Simulation summary

hybrid DFT (HSE06) run on LaNiCu11 [P-1, no. 2], neutral Ni-on-Cu antisite (next to 12 Cu, 1 La and 1 Ni), 26-atom supercell, referenced to the pure elements (remark: doubtful: it includes the strain energy of another functional's geometry) finished: defect formation energy = 0.15 eV
DFT (r2SCAN) run on TlInAs2P4Se12 [P1] finished: calculated E_gap = 1.28 eV
PET-OMat-S (machine-learned potential) run on SnSi7Ge8 [Amm2], neutral Si vacancy (site 3 of 4), 48-atom cell, from the pure elements finished: defect formation energy = 2.62 eV
hybrid DFT (HSE06) run on Ta4Mo [I4/mmm, no. 139], (001) surface, 8.2 Å thick film finished: E_vac − E_F = 3.93 eV
LDA+U run on SrCaTi2O6 [I-42m, no. 121], (100) surface, 8.1 Å thick film finished: calculated direct gap E_g,dir = 2.703 eV
PET-OMat-S (machine-learned potential) run on In2Al3N5 [C2, no. 5], (100) surface, 3.6 Å thick film finished: surface energy per unit area = 1.95 J m-2
r²SCAN+SOC run on TaNb2W3 [P4/mmm, no. 123] finished: volume = 16.8 Å^3/atom
DFT (r2SCAN) run on Zr4NbN5 [R-3m], neutral H interstitial, 30-atom cell finished: DOS near E_F (about ±0.4 eV) = 0.314 states/eV per atom
SevenNet-l3i5+D3(BJ) (machine-learned potential) run on lizardite-1T (Mg3H4Si2O9) finished: volume = 9.9 Å^3/atom [measured: volume 9.89 Å³/atom (diffraction)]
DFT (PBEsol) run on Pb5CdSe6 [C2/m, no. 12], (010) surface, 12.8 Å thick film finished: electron affinity = 3.78 eV
hybrid DFT (HSE06) run on SrPt6Ga4 [P-6m2, no. 187], Hg substitutional on Ga (9-fold site), 1 out of 12 (remark: doubtful: it includes the strain energy of another functional's geometry) finished: substitution energy = 2.67 eV
r²SCAN+SOC run on Y4PtIn3 [P4/mmm, no. 123] finished: DOS near E_F (about ±0.2 eV) = 0.562 states/eV per atom
PET-MAD-S 1.6+D3(BJ) (machine-learned potential) run on NaClF2 [R-3m, no. 166], (10-10) surface, 7.5 Å thick film finished: surface energy per unit area = 0.42 J m-2
mBJ run on zinc peroxide [Pa-3, no. 205] finished: calculated maximum gap around the Fermi energy = 4.835 eV, calculated energy gap between occupied and unoccupied states = 4.835 eV [measured: ZnO2 (Pa-3): band gap 4.6 eV (nanostructure, optical absorption)]
DFT (PBEsol) run on Ba2ScZrO6 [Fm-3m, no. 225], Ti substitutional on Zr, 1 out of 4 finished: spin polarisation of the electronic states near the Fermi level = -28.60 %, total spin moment m_s of the cell = 3.377 Bohr magnetons, largest on-site spin moment = 0.196 Bohr magnetons
PET-MAD-S 1.6 (machine-learned potential) run on Cd3HgSeTe3 [P3m1], P substituting for Te (next to 4 Cd), 1 in 12 finished: substitution energy = 1.31 eV